tetragonal AgHg2GaS4 [I-42m, no. 121], -1% equibiaxial strain in (001) by HSE06 -> cell volume per atom 23.7 Å³ per atom
tetragonal Na2GeN2 [I4/mmm, no. 139] by HSEsol -> cell volume per atom 16.0 Å³ per atom
orthorhombic Ti2TaSi3 [Pmmm, no. 47] by PBEsol -> cell volume per atom 14.5 Å³ per atom
orthorhombic FeGa [Cmcm, no. 63] by LDA (remark: not the ground state) -> cell volume per atom 11.9 Å³ per atom; vs experiment: FeGa (R-3m): volume 13.33 Å³/atom (diffraction)
tetragonal Fr2RbBiH5F [I4mm, no. 107] by N12 -> cell volume per atom 24.2 Å³ per atom
tetragonal NiGe [P4/nmm, no. 129], -4.5% equibiaxial strain in (110) by PBEsol -> cell volume per atom 12.0 Å³ per atom; vs experiment: unstrained NiGe (Pnma): volume 13.40 Å³/atom (diffraction)
ZnTe [F-43m] by SCAN+rVV10 -> cell volume per atom 27.8 Å³ per atom; vs experiment: volume 28.08 Å³/atom (diffraction)
rhombohedral VRuF6 [R-3, no. 148] by r²SCAN+rVV10 -> cell volume per atom 11.8 Å³ per atom
hcp Ti, uniaxially strained by -2.4% along [1-100] by GFN1-xTB (tight binding) -> cell volume per atom 18.1 Å³ per atom; vs experiment: unstrained Ti (P63/mmc): volume 17.66 Å³/atom (diffraction)
tetragonal Na2ZnSiS4 [I-4, no. 82] by optB88-vdW -> cell volume per atom 22.1 Å³ per atom
trigonal K2SnF6 [P-31m, no. 162] by PET-MAD-S 1.6 (machine-learned potential) -> cell volume per atom 17.7 Å³ per atom
monoclinic SrTlGaP2 [C2/m, no. 12] by HSE06 -> cell volume per atom 24.9 Å³ per atom
orthorhombic K2PdS2 [Immm, no. 71] by B3PW91 -> cell volume per atom 24.8 Å³ per atom
K3RbZnAs2 [R3m] by PBEsol -> cell volume per atom 36.5 Å³ per atom
cubic Ta3Ir [Pm-3n, no. 223] by LDA -> cell volume per atom 16.3 Å³ per atom
orthorhombic Nb2Pd [Fmmm, no. 69], -1% equibiaxial strain in (100) by r²SCAN+rVV10 -> cell volume per atom 16.5 Å³ per atom
rhombohedral MgGa4As4Se [R3m, no. 160] by HSE06 -> cell volume per atom 23.6 Å³ per atom
orthorhombic WB by LDA -> cell volume per atom 10.2 Å³ per atom; vs experiment: WB (I41/amd): volume 10.27 Å³/atom (diffraction)
SrNiCuZn [R3m] by LDA -> cell volume per atom 18.6 Å³ per atom
spinel Mg2GeO4, P = 9 GPa by PBEsol -> cell volume per atom 9.6 Å³ per atom; vs experiment: Mg2GeO4 (Fd-3m) at ambient pressure: volume 10.01 Å³/atom (diffraction)
cubic TiNi2 [Fd-3m, no. 227] by r2SCAN -> cell volume per atom 12.2 Å³ per atom
tetragonal MgZn4SSe4 [I-4m2, no. 119], uniaxially strained by +2% along [001] by r2SCAN -> cell volume per atom 22.8 Å³ per atom
Zn4S3Te [R3m], -1.5% uniaxial strain along [0001] by vdW-DF3-opt2 -> cell volume per atom 21.4 Å³ per atom
HfMoP [P-62m] by HSE06 -> cell volume per atom 15.5 Å³ per atom
orthorhombic Ti2MoGe2Si4 [C222, no. 21] by optPBE-vdW -> cell volume per atom 14.8 Å³ per atom
trigonal CV2 [P-3m1, no. 164], uniaxially strained by -2.4% along [11-20] by PBEsol -> cell volume per atom 10.4 Å³ per atom; vs experiment: unstrained CV2 (Pbcn): volume 10.99 Å³/atom (diffraction)
ZrIrSb [F-43m], -1.2% biaxial strain in the (001) plane by r2SCAN -> cell volume per atom 20.9 Å³ per atom
Mg3Hf4Zr2 [P-1] by r2SCAN -> cell volume per atom 22.9 Å³ per atom
tetragonal YZnBC [P4/nmm, no. 129] by r2SCAN -> cell volume per atom 13.2 Å³ per atom
orthorhombic ordered BaSe0.8Te0.2 [Immm, no. 71] by r2SCAN -> cell volume per atom 38.2 Å³ per atom
cubic Cu [Im-3m, no. 229] by r2SCAN -> cell volume per atom 11.5 Å³ per atom; vs experiment: Cu (Fm-3m): volume 11.81 Å³/atom (diffraction)
In2Ga2AsSb2P [Pm] by HISS -> cell volume per atom 27.2 Å³ per atom